Computed values

| compound | symmetry | case | theory | mean atomic volume [Å^3/atom] | measured |
|---|---|---|---|---|---|
| Ag₂CuSn | Pmn2₁ | at 12 GPa | PBEsol | 15.4 | - |
| ReO3-type iron trifluoride | Pm3̄m | - | PBE+U | 14.7 | FeF3 (R-3c): volume = 12.98 Å³/atom (diffraction) |
| CdGa₂GeN₄ | I4̄ | +1.5% isotropic strain within the (001) plane | SevenNet-l3i5 (machine-learned potential) | 12.8 | - |
| CoNiSi₄ | P4/mmm | - | CHGNet 0.3.0 (machine-learned potential) | 13.1 | - |
| MgSiO₃ (magnesium metasilicate) | C2/m | - | rigid-ion Morse (force field) | 10.2 | MgSiO3 (Pbca): volume = 10.42 Å³/atom (diffraction) |
| In (indium) | I4/mmm | - | r2SCAN+SOC | 26.3 | volume = 26.02 Å³/atom (diffraction) |
| ordered Ba₀.₅Sr₀.₅TiO₃ | P4/mmm | - | MACE-MPA-0 (machine-learned potential) | 12.7 | - |
| WNbSe₂Te₂ | P3m1 | +1.6% isotropic strain within the (0001) plane | rev-vdW-DF2 | 24.3 | - |